rev-vdW-DF2 run on InGa3N2Sb2 (space group Cm), (010) surface, 9.5 Å film finished: electron affinity = 4.38 eV
r2SCAN meta-GGA run on HfS2Se4Sn2 (space group C2/m, #12), sheet, thickness of 2 layers finished: electron affinity = 5.52 eV
r2SCAN+D3(BJ)-ATM run on zinc oxide (ZnO) (space group R3m, #160), (11-20) surface, 9.7 Å thick film finished: electron affinity = 4.53 eV [experiment: ZnO (P63mc): electron affinity = 4.38 eV ((11-20) face)]
DFT (PBEsol) run on Al5As3Sb2 (space group Imm2, #44), (100) surface, 8.3 Å thick film finished: electron affinity = 4.25 eV
r2SCAN+rVV10 run on HgMg2Te5Zn2 (space group Imm2, #44), (100) surface, 4.4 Å thick film finished: electron affinity = 3.16 eV
HSE06 hybrid DFT run on PbSe2Sn, sheet (remark: doubtful) finished: electron affinity = 4.76 eV
DFT (PBEsol) run on AgGaO2 (space group Pna21), (100) surface, 8.2 Å film finished: electron affinity = 5.37 eV
PBEsol+D3(BJ) run on ε-InSe (space group P-6m2), sheet, 1 layer finished: electron affinity = 4.43 eV [experiment: InSe (layered, R3m): electron affinity = 4.45 eV (few layers)]
N12-SX run on Cl6CsHgTl (space group P312, #149), (11-20) surface, 13.7 Å thick film finished: electron affinity = 4.49 eV
DFT (PBEsol) run on In2PSb, (110) film, around 9 angstroms thick, outermost phosphorus swapped out for nitrogen finished: electron affinity = 4.23 eV
r2SCAN+rVV10 run on thallium nitrite (TlNO2) (space group P3121, #152), (10-10) surface, 11.1 Å thick film finished: electron affinity = 3.37 eV
HSE12 run on Hf2STe3 (space group C2/m, #12), sheet, 1L finished: electron affinity = 4.59 eV